Q: What does OFR2 give for ZnSnAs2 (zinc tin diarsenide) in R3m, rhombohedral?
A: The computed band-gap energy is 0.00 eV.
When ZnSnAs2 (chalcopyrite, I-42d) is measured, the band gap is 0.73 eV (at Γ).

Q: What does CAM-B3LYP+SOC give for PtN2O2 in R-3m, rhombohedral (at 1 GPa)?
A: The computed direct gap Eg,dir is 7.380 eV.

Task: estimate the DFT-PBEsol result for Zn2Hg4Se5Te in P3m1, trigonal (remark: without LO-TO splitting).
Answer: highest-frequency Γ mode without LO–TO splitting 215 cm⁻¹

Task: estimate the PET-OMat-S (machine-learned potential) result for ordered Ga0.75Al0.25P0.25Sb0.75 in Cm, monoclinic (+2% biaxial strain in the (010) plane).
Answer: atomic volume 28.3 Å^3/atom

Task: estimate the PET-OMAD-S (machine-learned potential) result for CuGa3Sb2Te2 in P-4m2 (remark: without LO-TO splitting).
Answer: highest-frequency Γ mode without LO–TO splitting 222 cm⁻¹

Task: estimate the DFT-r2SCAN result for BaPbLu4O8 in Amm2, orthorhombic (remark: without LO-TO splitting).
Answer: highest-frequency Γ mode without LO–TO splitting 582 cm⁻¹

Q: What does DFT-r2SCAN give for TaMoCo6 in P-6m2 (on the lattice of TaMoRh6) (remark: doubtful)?
A: The net magnetization is 0.69 μ_B/atom.

Task: estimate the DFT-r2SCAN result for Cd2PbO4 in C2/m.
Answer: formation energy per atom -1.11 eV per atom

Q: What does PET-OMAD-S (machine-learned potential) give for Mg3Ir2RhSn3 in P-62m?
A: The atomic volume is 17.5 Å^3/atom.

Task: estimate the PET-MAD-S 1.6 (machine-learned potential) result for V3P in Pm-3n.
Answer: polycrystalline longitudinal elastic wave velocity vl 7.179 km s⁻¹, speed of sound (shear waves, polycrystal) 4.124 km s⁻¹ and ΘD (elastic) 594.0 K

Task: estimate the DFT-HSE06 result for Hf2GaB6 in P6/mmm, hexagonal.
Answer: C33 239.4 GPa, C44 157.9 GPa, νH 0.208, polycrystalline longitudinal elastic wave velocity vl 6.475 km s⁻¹, speed of sound (shear waves, polycrystal) 3.930 km s⁻¹ and ΘD (elastic) 605.9 K

Q: What does DFT (LDA) give for GaSbSe4 in P-42c (remark: doubtful: it relaxed to a cell whose proportions differ from the given one's by over 8%)?
A: The me* is 0.26 m0.

Task: estimate the vdW-DF2 result for TiWGe in I4mm.
Answer: formation energy per atom 0.00 eV per atom

Q: What does DFT-r2SCAN give for AgPdP in F-43m, cubic?
A: The DOS within ~0.2 eV of EF is 0.515 states/eV per atom, the average Fermi velocity is 7.687 10⁵ m/s, the ħω_p (directional average) is 6.957 eV and the direction-averaged resistivity scaling figure of merit (ρ0λ) is 7.874 10⁻¹⁶ Ω m².

Q: What does DFT-HSE06 give for Cu2ZrSe3 in C2/m, monoclinic?
A: The computed direct gap Eg,dir is 1.367 eV.

Q: What does mBEEF give for HgIn4As4S in R3m, rhombohedral (remark: doubtful: it includes the strain energy of another functional's geometry)?
A: The formation energy per atom is -0.32 eV per atom.

Task: estimate the DFT-HSE06 result for ordered Mg0.75Hg0.25O in P3m1, trigonal.
Answer: computed direct gap Eg,dir 1.339 eV

Q: What does MACE-MPA-0+D3(BJ) (machine-learned potential) give for La2O3 (lanthanum(III) oxide) in Pnma, orthorhombic?
A: The atomic volume is 15.6 Å^3/atom.
When La2O3 (Ia-3) is measured, the volume is 18.62 Å³/atom (diffraction).

Q: What does PET-OMat-S (machine-learned potential) give for In4P2BiSb in P3m1, trigonal?
A: The formation energy per atom is -0.06 eV per atom.

Q: What does DFT-PBEsol give for Ca2LaTaO6 in R-3, rhombohedral (-1.6% biaxial strain in the (0001) plane) (remark: without LO-TO splitting)?
A: The highest-frequency Γ mode without LO–TO splitting is 771 cm⁻¹.

Q: What does MACE-MPA-0+D3(BJ) (machine-learned potential) give for AlAsSiS in P3m1?
A: The Voigt–Reuss–Hill shear modulus is 19.03 GPa, the modulus of elasticity (Hill average) is 49.00 GPa, the C11 is 122.3 GPa, the C12 is 41.14 GPa, the C13 is 15.37 GPa and the C33 is 33.79 GPa.

Q: What does DFT-HSE06 give for V3Mo3Si2 in R32, rhombohedral?
A: The formation energy per atom is -0.55 eV per atom.

Task: estimate the DFT-HSE06 result for ordered ZnS0.4Se0.2Te0.4 in R3m, rhombohedral (+0.5% uniaxial strain along [1-100]).
Answer: computed band-gap energy 1.27 eV

Task: estimate the PET-OMat-S (machine-learned potential) result for Mn2B2Si in Cmmm, orthorhombic (-1.6% biaxial strain in the (001) plane) (remark: doubtful: it relaxed to a cell whose proportions differ from the given one's by over 8%; without LO-TO splitting).
Answer: highest-frequency Γ mode without LO–TO splitting 889 cm⁻¹